Computed values

Crystal & Space group & System & lab value & Functional & Remark & Result \\
\hline
Be$_{2}$PN$_{3}$ & Cmc2$_{1}$, No. 36 & - & - & r2SCAN & signs depend on the cell's orientation & lattice-mediated part of the Pockels coefficient r$_{42}$ -0.22 pm/V; lattice-mediated part of the Pockels coefficient r$_{23}$ -0.24 pm/V \\
monolayer SnS on Mo(110) & - & - & - & r2SCAN+rVV10 & the sheet didn't stay whole & interface distance d 1.816 Å \\
rhombohedral Bi2Se3 & R-3m & - & volume = 28.38 Å³/atom (diffraction) & HSE06 & - & V/N 31.1 Å^3/atom \\
a-Ge$_{0.05}$Sb$_{0.2}$Se$_{0.58}$S$_{0.17}$ & - & - & - & r2SCAN & - & static relative permittivity 13.087 \\
Zr$_{8}$FeGa$_{2}$ & C2/m, No. 12 & - & - & r2SCAN + SOC & - & orbital contribution to the Fe magnetic moment with spins oriented along [1 0 0.04] 0.015 μ_B; orbital contribution to the Fe magnetic moment with spins oriented along [0.04 0 1] 0.010 μ_B \\
K$_{4}$SnO$_{4}$ & P$\bar{1}$, No. 2 & Al incorporated on the Sn sublattice, in the growth environment that most promotes this defect & - & r2SCAN with HSE06 band edges & - & formation energy (charge 0, Fermi level at VBM) 0.33 eV \\
Ba$_{2}$Hf$_{3}$O$_{8}$ & C2/m, No. 12 & Hf-on-Ba antisite, in the growth environment that most promotes this defect & - & r2SCAN with HSE06 band edges & - & formation energy (charge +1, Fermi level at VBM) -1.75 eV; formation energy (charge 0, Fermi level at VBM) 3.04 eV \\
Na3NpSb2Te6 & C2/m & - & - & r2SCAN+rVV10 & - & number of electrons in occupied 6d states per Np atom 2.0; number of electrons in occupied 5f states per Np atom 4.2; occupied Np 5f band center relative to the valence band maximum -0.40 eV; number of electrons in occupied 5s states per Sb atom 2.0; occupied Sb 5s band center relative to the valence band maximum -8.53 eV; number of electrons in occupied 5p states per Sb atom 2.6 \\
Cu$_{2}$HgO$_{4}$ & I4$_{1}$/a, No. 88 & Gd incorporated on the Hg sublattice, in equilibrium with the competing phases the host would decompose into & - & r2SCAN with HSE06 band edges & further charges may be stable & formation energy (charge +1, Fermi level at VBM) -1.41 eV \\
P63/mmc C(0001) on P3121 GeO2(10-10) & - & - & - & r2SCAN+rVV10 with HSE06 band edges & this method failed a lab check: a barrier's change between two metals on one substrate & E$_{c}$ − E$_{F}$ at the interface 0.37 eV; E$_{F}$ − E$_{v}$ at the interface 5.06 eV \\
Ti$_{3}$NiRhIrGa$_{3}$ & P$\bar{6}$, No. 174 & - & - & r2SCAN & - & magnitude of e²qQ/h at the Ir site 486 MHz; highest Ir NQR frequency 243 MHz \\
Ta$_{3}$WB$_{4}$ & Amm2, No. 38 & - & - & r2SCAN & - & ħω of the lowest plasmon 22.90 eV; width of the energy range where the principal components of Re ε differ in sign 0.00 eV \\
V$_{6}$Mn$_{5}$Si & Immm, No. 71 & - & - & r2SCAN + SOC & - & magnetocrystalline energy 0.0028 meV per magnetic atom \\
SrEu$_{2}$SbBr$_{3}$ & P4/mmm, No. 123 & - & - & r2SCAN+U & - & Curie–Weiss temperature -23 K \\
Hf$_{5}$Ni$_{2}$Ir & I4/mcm, No. 140 & 193Ir Mössbauer spectroscopy & - & r2SCAN & - & quadrupole splitting ΔE$_{Q}$ of Ir -0.42 mm/s; electric field gradient V$_{zz}$ at Ir -2.74 ×10²¹ V/m²; iridium electric field gradient (EFG) asymmetry parameter 0.00 \\
Hf$_{3}$NbFe$_{2}$ & P4/mmm, No. 123 & - & - & r2SCAN + SOC & - & MCA constant -0.22 MJ/m³; magnetocrystalline energy -0.072 meV per magnetic atom \\
Ti$_{2}$VPd$_{9}$ & P4/mmm, No. 123 & - & - & r2SCAN + SOC & - & μ$_{orb}$ of V (spins ∥ c) -0.006 μ_B \\
trigonal GaAsO$_{4}$ (01$\bar{1}$2)/trigonal GeO$_{2}$ (10$\bar{1}$1) interface & - & - & - & r2SCAN+rVV10 & - & work of interfacial separation 1.61 J/m²; interface dipole potential 0.03 eV \\
Ti$_{2}$WFe & P4/mmm, No. 123 & - & - & r2SCAN & - & critical temperature for antiferromagnetic order 826 K; magnetic transition temperature (MFA) 1190 K; Curie–Weiss temperature 1100 K; bandwidth of spin-wave excitations 510 meV \\
La8RuIrPt2 & P2/m & - & - & r2SCAN & - & magnitude of e²qQ/h at the Ir site 437 MHz; highest Ir NQR frequency 228 MHz; electric field gradient V$_{zz}$ at Pt -33.9 ×10²¹ V/m²; platinum electric field gradient (EFG) asymmetry parameter 0.61 \\
MnRhPd$_{14}$ & Amm2, No. 38 & - & - & r2SCAN + SOC & - & orbital moment μ$_{L}$ of Mn for b-axis magnetisation 0.014 μ_B; orbital moment μ$_{L}$ of Rh for b-axis magnetisation 0.104 μ_B; local orbital moment on Mn for spin quantisation along the a axis 0.015 μ_B; local orbital moment on Rh for spin quantisation along the a axis 0.093 μ_B \\
SrLa2Zn & P4mm & - & - & r2SCAN & - & magnitude of e²qQ/h at the Zn site 2.46 MHz; highest Zn NQR frequency 0.737 MHz \\
Li6CrBr8 & I4/mmm & - & - & r2SCAN + SOC & - & local orbital moment on Cr for spin quantisation along the a axis 0.004 μ_B \\
WSi$_{2}$/Ga$_{2}$AsSb (110) Schottky junction & - & - & - & r2SCAN with HSE06 band edges & this method failed a lab check: a barrier's change between two contacts on one III–V crystal; this method failed a lab check: a barrier's change between two nitrides or other such compounds on Si or Ge & E$_{c}$ − E$_{F}$ at the interface 0.07 eV; E$_{F}$ − E$_{v}$ at the interface 0.35 eV \\
amorphous HfO2 & - & Cu on Hf's site & - & HSE06 & this method failed its lab check; a learned potential made the glass & standard deviation of the thermodynamic transition level ε(-1/-2) with respect to the VBM, over sites 0.32 eV; standard deviation of the thermodynamic transition level ε(-2/-3) with respect to the VBM, over sites 0.44 eV \\
Mg2GeO4 & Fd-3m & Al on Ge's site, in the growth that favours it most & - & r2SCAN with HSE06 band edges & further charges may be stable & formation energy (charge 0, Fermi level at VBM) 1.66 eV \\
Sr4IrGe & C2/c & - & - & r2SCAN & - & D(E$_{F}$) 0.29 per eV per atom; bare electronic specific heat coefficient γ 4.08 mJ/(mol K²) \\
Ca$_{4}$HoO(BO$_{3}$)$_{3}$ & Cm, No. 8 & 300 K & - & r2SCAN & - & percentage contribution of four-phonon processes to the scattering of heat-carrying phonons 23; percentage contribution of tunneling to thermal conductivity 30 \\
NbP$_{4}$O$_{12}$ & C2/c, No. 15 & 300 K & - & r2SCAN & - & median phonon MFP for thermal transport 22 nm; median group speed of heat-conducting phonon modes 3.3 km s⁻¹; κ-weighted median phonon relaxation time 5.6 ps \\
LiMnPu2O8 & Cmmm & - & - & r2SCAN & - & enthalpy of formation -2.46 eV per atom \\
Hg2Cr2O8·H2O & C2/c & - & - & r2SCAN+rVV10 & - & electric field gradient V$_{zz}$ at Hg -41.0 ×10²¹ V/m²; mercury electric field gradient (EFG) asymmetry parameter 0.02; magnitude of e²qQ/h at the Hg site 384 MHz; highest Hg NQR frequency 192 MHz \\
Fe$_{4}$Pd$_{15}$Pt & P4/mmm, No. 123 & - & - & r2SCAN + SOC & - & μ$_{orb}$ of Pt (spins ∥ c) 0.093 μ_B; orbital magnetic moment of platinum with spins along [110] 0.106 μ_B \\